Computed values

| crystal | space group | system | method | remark | ω_max(Γ) [1/cm] | measured |
|---|---|---|---|---|---|---|
| Br5 K1 Pb2 | I4/mcm | - | DFT (PBEsol) | without LO-TO splitting | 141 | - |
| CdZnTe2 | P3m1 | - | bond-order (force field) | without LO-TO splitting | 225 | - |
| SiGe | Pm | - | Tersoff (force field) | without LO-TO splitting | 503 | Si0.5Ge0.5 (diamond-type random alloy, Fd-3m): highest zone-centre phonon 490 cm⁻¹ (film, 300 K, Raman scattering) |
| Ba2 O6 Sn1 Ti1 | Fm-3m | 8 GPa | rigid-ion Morse (force field) | without LO-TO splitting | 859 | - |
| Hg3 Mg3 Se1 Te5 | P3m1 | - | PET-OMat-S (machine-learned potential) | without LO-TO splitting | 253 | - |
| Al1 As2 B3 P2 | Pmm2 | - | GFN1-xTB (tight binding) | without LO-TO splitting | 935 | - |
| Ga1 In5 N6 | Cm | - | GFN1-xTB (tight binding) | without LO-TO splitting | 442 | - |
| AlN | F-43m | - | DFT (r2SCAN) | without LO-TO splitting | 671 | AlN (F-43m): highest zone-centre phonon 646 cm⁻¹ (film, infrared spectroscopic ellipsometry) |
| RuSi (ruthenium monosilicide) | P-6m2 | - | DFT (PBE) | without LO-TO splitting | 382 | - |
| Bi1 Co1 Zr1 | F-43m | uniaxial [001] strain of -1.5% | MACE-MPA-0 (machine-learned potential) | without LO-TO splitting | 228 | - |
| ordered Hf0.25Zr0.25Ti0.5O2 | Cmm2 | uniaxial [100] strain of -1% | DFT (PBEsol) | without LO-TO splitting | 800 | - |
| Co1 Fe4 Ni2 Pd1 | P4/mmm | - | EAM (force field) | doubtful: it relaxed to a cell whose proportions differ from the given one's by over 8%; without LO-TO splitting | 302 | - |
| B2 iron rhodium | Pm-3m | - | PET-OMat-S (machine-learned potential) | without LO-TO splitting | 191 | - |
| ordered Zn2Sn0.5Si0.5O4 | I-4 | biaxially strained by -0.5% in the (110) plane | DFT (PBEsol) | without LO-TO splitting | 851 | - |
| SnHfO3 | Pm-3m | - | DFT (PBEsol) | without LO-TO splitting | 594 | - |
| Ge1 Hf3 O8 | P-43m | - | DFT (PBEsol) | without LO-TO splitting | 734 | - |
| VWSi2 | Pmmm | - | DFT (LDA) | without LO-TO splitting | 418 | - |
| C1 Rh3 Y1 | Pm-3m | ε = +3% along [111], all other strain components zero | DFT (LDA) | without LO-TO splitting | 387 | - |
| C5 Si3 | P-43m | biaxially strained by -2.25% in the (001) plane | DFT (PBE) | without LO-TO splitting | 919 | - |
| AgNiAl3 | P3m1 | - | EAM (force field) | without LO-TO splitting | 297 | - |
| NbN (niobium mononitride) | P63mc | - | DFT (r2SCAN) | without LO-TO splitting | 637 | - |
| SnO (stannous oxide) | - | free-standing 2D crystal, in-plane strain: +0.8%, biaxial | DFT (PBEsol) | without LO-TO splitting | 584 | - |
| Al2 In1 N3 | I-4m2 | - | DFT (PBEsol) | without LO-TO splitting | 714 | - |
| Ir1 Ni1 Si2 | P4mm | - | PET-OMat-S (machine-learned potential) | without LO-TO splitting | 394 | - |
| lonsdaleite (carbon) | - | (0001) biaxial strain, ε∥ = +2%, ε⊥ = 0 | LCBOP (force field) | without LO-TO splitting | 1280 | unstrained C (diamond, Fd-3m): highest zone-centre phonon 1332 cm⁻¹ (single crystal, Raman) |
| Fe7 Mn1 | Cmmm | - | MEAM (force field) | without LO-TO splitting | 273 | - |
| CuAu-ordered GaP0.5As0.5 | - | - | DFT (r2SCAN) | without LO-TO splitting | 354 | - |
| ordered GaP0.8As0.2 | Cm | - | PET-OMAD-S (machine-learned potential) | without LO-TO splitting | 370 | - |
| Ag1 Fe1 O3 Sr1 | P2/m | - | SevenNet-0 (machine-learned potential) | without LO-TO splitting | 533 | - |
| C1 Hf8 Mo4 N3 | P-3m1 | - | DFT (PBEsol) | without LO-TO splitting | 563 | - |
| C1 Ge1 Si2 | P3m1 | uniaxial [0001] strain of -3.6% | DFT (LDA) | without LO-TO splitting | 772 | - |
| Cd1 Co2 O3 | I-4m2 | - | PET-OMat-S (machine-learned potential) | not the ground state; without LO-TO splitting | 480 | - |